ZnMgSe2, film with its surfaces parallel to the (11-20) planes, around 8 Å thick, {110} surface in the parent cubic setting / DFT (PBEsol) / electron affinity χ: 3.72 eV
trigonal Bi3Te2Se (space group P3m1, no. 156), point defect S_Se (3-fold site), 25% S doping / PBE+D3(BJ) / unit-cell edge length a: 4.342 angstrom / lattice parameter c: 23.28 angstrom / average distance from the dopant site to its 3 nearest neighbors: 2.822 angstrom / volume change per atom: -0.628 %
FeRh, (110) film, about 10 Å thick / revPBE / net spin moment: 2.11 μB per atom
PbCdS2 (space group R-3m), (10-10) surface, 4.6 Å film / SCAN / ionization potential: 5.39 eV
SnGeSb4Te8 (space group Cm), sheet, 1 layer / PBE+D3(BJ) / nearest-neighbor distance averaged over all atoms: 2.970 angstrom / vertical distance between the top and bottom atoms: 11.23 angstrom / unit-cell edge length a: 4.243 angstrom / cell length b: 7.356 angstrom
rhombohedral Cs2FCl (space group R-3m, no. 166), point defect Vac_Cs (q = 0), biaxially strained by -1.2% in the (0001) plane (ordered-cell indices), supercell of 28 atoms, chemical potentials of the pure elements / r2SCAN+D4 (remark: doubtful: it includes the strain energy of another functional's geometry) / formation energy E_f: 5.54 eV
trigonal ZnHgS2 (space group P3m1, no. 156), point defect Ag_Hg (site 1 of 2), 1/8 substitution / MACE-MPA-0+D3(BJ) (machine-learned potential) / energy of substitution: 0.51 eV
orthorhombic lead sesquioxide (Pb2O3) (space group Cmcm, no. 63), (010)-oriented surface, film 5.5 angstroms in thickness / vdW-DF2 / ionization potential: 5.55 eV
monoclinic Ge2BiSbTe5 (space group Cm, no. 8) / DFT (r2SCAN) / cell volume per atom: 32.8 Å3/atom
tungsten (W), film with its surfaces parallel to the (001) planes, t ≈ 14 Å, outermost W atoms replaced with Nb / DFT (PBE) / workfunction: 3.25 eV
triclinic Li2Sb2Se3S (space group P1, no. 1), point defect N_i (q = 0), relative to the pure elements, supercell of 32 atoms / AM05 (remark: doubtful: it includes the strain energy of another functional's geometry) / formation energy E_f: 1.86 eV
trigonal Bi2Mg2Ba (space group P-3m1, no. 164), point defect K_Ba, 1/6 substitution / DFT (PBE) / unit-cell edge length a: 4.901 angstrom / lattice parameter c: 8.346 angstrom / average distance from the dopant site to its 6 nearest neighbors: 3.594 angstrom / volume change per atom: -0.120 %
tetragonal CdTeMoO6 (space group P-421m, no. 113) / rev-vdW-DF2 / cell volume per atom: 14.1 Å3/atom; vs lab value: volume 14.05 Å³/atom (diffraction)
orthorhombic MoW2TaS8 (space group Pmm2, no. 25), vanadium on the Mo site, 1/4 substitution / PBE+D3(BJ) (remark: doubtful) / DOS near EF (about ±0.4 eV): 0.282 states/eV per atom
cobalt (Co), film with its surfaces parallel to the (111) planes, t ≈ 8 Å, outermost Co atoms replaced with Ru / DFT (PBE) / net spin moment: 0.56 μB per atom
rocksalt yttrium arsenide, point defect Y_i (q = 0), in the yttrium-rich limit, using a cell of 32 atoms / DFT (PBE) (remark: doubtful: it includes the strain energy of another functional's geometry) / formation energy E_f: 4.59 eV